crystal  space group  case  functional  remark  result  measured
Ca2MgRh3  -  thin (10-10)-oriented layer, roughly 10 angstroms thick, using the ordered phase's crystallographic axes, outermost calcium atoms replaced by barium  HSE06  -  work function 2.0 eV  -
rhombohedral CaPS3  #148  2D sheet, N = 4 layers  r2SCAN+D4  -  electron affinity 3.9 eV  -
MoNi2Zn  P4/mmm  (110) surface, 7.4 Å film  r2SCAN+rVV10  -  work function 4.6 eV  -
monoclinic Pt4SSe5Te2  #6  -  OFR2  doubtful  density of states within about 0.4 eV of the Fermi level 0.276 states/eV per atom  -
monoclinic Ga2InSe2Te  #8  2D sheet, 1-layer  LDA  doubtful  ionization energy 5.3 eV  -
monoclinic Ga4TaW2  #12  -  r2SCAN  -  density 12.66 g/cm³; mean distance to the nearest neighbour 2.590 Å; mean distance from Ga to its 2 nearest neighbours 2.565 Å  -
triclinic Au2Sb5Se6Si  #1  close dopant pair  HSE06  doubtful: it includes the strain energy of another functional's geometry  interaction energy of the pair (negative for attraction) -0.062 eV  -
orthorhombic Rh2Zr  #62  -  MACE-MPA-0 (machine-learned potential)  -  shear modulus (Hill average) 58.72 GPa; Young's modulus (Hill average) 160.3 GPa; Poisson's ratio (Hill average) 0.365; longitudinal speed of sound in a polycrystal 5.232 km/s; transverse speed of sound in a polycrystal 2.415 km/s; elastic Debye temperature 319.2 K  -
CaRhGa3  I4mm  Li substituting for Ga (8-fold site), 1 in 15  PBEsol  -  density of states within about 0.4 eV of the Fermi level 0.491 states/eV per atom  -
monoclinic ordered CdSe0.5Te0.5  #8  -  PBEsol  -  volume 31 Å³/atom  -
double perovskite strontium yttrium tantalate  -  -  r2SCAN  -  volume 14 Å³/atom  volume = 14.04 Å³/atom (293 K, diffraction)
monoclinic AgRhTe4  #10  (100)-oriented surface, slab thickness = 20.5 Å  PBEsol  -  work function 5.0 eV  -
monoclinic AsP  #11  2D sheet, N = 3 layers  optB86b-vdW  -  ionization energy 5.2 eV  -
In4Ga4SSe7  P1  neutral Ga vacancy (site 4 of 4), 32-atom cell, from the pure elements  r2SCAN+D3(BJ)  -  defect formation energy 2.6 eV  -
orthorhombic Al4Co2Ir  #65  -  MACE-MPA-0 (machine-learned potential)  -  volume 14 Å³/atom  -
NbS2  P-6m2  sheet, 3 layers  r2SCAN+rVV10  -  work function 6.3 eV  -
Fe7Co  R-3m  neutral Fe vacancy (site 4 of 4), 32-atom cell  r2SCAN  -  mean outward shift of the defect site's first shell of neighbours -0.108 Å; largest shift of a host atom 0.137 Å  -
orthorhombic Fe13In3  #38  -  BEEF-vdW  -  net moment 2.0 μB/atom  -
hexagonal BiPTi2  #194  (11-20)-oriented surface, slab thickness = 9.1 Å  vdW-DF2  -  density of states within about 0.2 eV of the Fermi level 0.668 states/eV per atom  -
monoclinic Cl4F4Ge2Sn  #12  -  LDA  doubtful: it includes the strain energy of another functional's geometry  energy of formation -1.7 eV/atom  -
trigonal ZrW2O8 (zirconium tungstate)  #164  -  LDA  -  mean electron mass 0.73 m_e  -
hexagonal Cu2SnZr  #194  (10-10)-oriented surface, slab thickness = 11.1 Å  PBEsol  -  surface energy 1.9 J/m2  -
hexagonal N6NbTa4V  #174  neutral vanadium on the Ta site (site 1 of 3), 36-atom simulation cell  r2SCAN  -  mean outward shift of the defect site's first shell of neighbours -0.074 Å; largest shift of a host atom 0.074 Å  -
chalcopyrite AgInS2  I-42d  -  PBEsol  -  lattice constant a 5.801 Å; lattice constant c 11.34 Å  a = 5.828, c = 11.19 Å (chalcopyrite, L.T., 298 K)
tetragonal AlGaPt2Sr  #119  (100)-oriented surface, slab thickness = 8.4 Å  HSE06  doubtful: it includes the strain energy of another functional's geometry  surface energy 1.1 J/m2  -
tetragonal Ag2CuSnTe4  #121  neutral Sn on the Cu site, 32-atom supercell, referenced to the pure elements  r2SCAN  -  defect formation energy 0.2 eV  -
rock-salt SnSe  Fm-3m  As substituting for Sn, 1 in 16  r2SCAN  doubtful: the cells may differ in a second way, such as a distortion that only some of them made, so their differences needn't come from the stated change  lattice constant a 6.062 Å; mean distance from the doped site to its 6 nearest neighbours 3.008 Å; change in volume per atom 1.811 %  -
monoclinic O4TaV  #14  -  PET-OMat-S (machine-learned potential)  -  shear modulus (Hill average) 98.22 GPa; Young's modulus (Hill average) 254.0 GPa; Poisson's ratio (Hill average) 0.293; longitudinal speed of sound in a polycrystal 6.886 km/s; transverse speed of sound in a polycrystal 3.727 km/s; elastic Debye temperature 547.3 K  -
triclinic FrGaSSe  #2  (100)-oriented surface, slab thickness = 11.1 Å  HSE06  -  surface energy 0.3 J/m2  -
monoclinic Ga7Zr3  #12  -  r2SCAN  -  density of states within about 0.2 eV of the Fermi level 0.356 states/eV per atom  -
rhombohedral AlFe4Si2V  #166  (11-20)-oriented surface, slab thickness = 3.9 Å  PBEsol  doubtful  net moment 0.5 μB/atom  -
triclinic Pt2Se8SnTi  #2  Sb at the Se position (site 4 of 4), 1-in-16 replacement  r2SCAN+rVV10  -  substitution energy 1.5 eV  -